Calculated properties

compound	space group	method	remark	result	measured
Ca2O6SrTe	No. 14	HSE06	-	calculated least direct gap 5.42 eV; calculated band gap with spin-orbit coupling 5.14 eV; calculated least direct gap with spin-orbit coupling 5.43 eV	-
Fe2O12S3	No. 148	HSE06	-	calculated least direct gap 3.74 eV	-
ordered Na0.5Li0.5CaCl3	No. 146	HSE06	-	calculated least direct gap 7.16 eV; calculated band gap with spin-orbit coupling 7.14 eV	-
MgSc2Se4	I-42d	HSE06	-	calculated least direct gap 1.91 eV; calculated band gap with spin-orbit coupling 1.86 eV	MgSc2Se4 (Fd-3m): optical gap 2.3 eV (a weak edge, below a stronger one near 2.8 eV, at 295 K, from a Tauc plot of absorption, on a powder), band gap 2.3 eV (powder, optical absorption)
FeSbF4	C2/m	HSE06	-	calculated least direct gap 0.19 eV; calculated band gap with spin-orbit coupling 0.19 eV	-
C12H17NO5S	No. 2	r2SCAN+rVV10	-	calculated least direct gap 4.18 eV	-
CoNaSe3Zr	No. 11	r2SCAN	-	calculated least direct gap 0.65 eV	-
CuK2NbSe4	No. 70	HSE06	-	calculated least direct gap 2.68 eV; calculated band gap with spin-orbit coupling 2.48 eV	-
high-temperature Br5PbTl3	-	HSE06	-	calculated least direct gap 3.50 eV; calculated band gap with spin-orbit coupling 2.91 eV; calculated least direct gap with spin-orbit coupling 2.91 eV	-
LiNaPRb	No. 160	HSE06	-	calculated least direct gap 0.68 eV; calculated band gap with spin-orbit coupling 0.62 eV	-
gamma-O8P2Zn3	-	HSE06	-	calculated least direct gap 5.80 eV; calculated band gap with spin-orbit coupling 5.67 eV	-
KZnAuSe2	Cmme	r2SCAN+rVV10	-	calculated least direct gap 1.62 eV; calculated band gap with spin-orbit coupling 1.55 eV	-
CaIrO3-type MgO3Si	-	HSE06	-	calculated least direct gap 7.03 eV; calculated band gap with spin-orbit coupling 7.02 eV	MgO3Si (enstatite, Pbca): band gap 8.8 eV (300 K, normal-incidence specular reflectance)
Br2ClCu2K	No. 63	HSE06	-	calculated least direct gap 3.54 eV; calculated band gap with spin-orbit coupling 3.52 eV	-
Cs3NdAc2Te6	C2/m	HSE06	4f levels left out	calculated least direct gap 2.65 eV; calculated band gap with spin-orbit coupling 2.02 eV; calculated least direct gap with spin-orbit coupling 2.47 eV	-
Li3Mg2O6U	No. 12	HSE06	-	calculated least direct gap 4.06 eV	-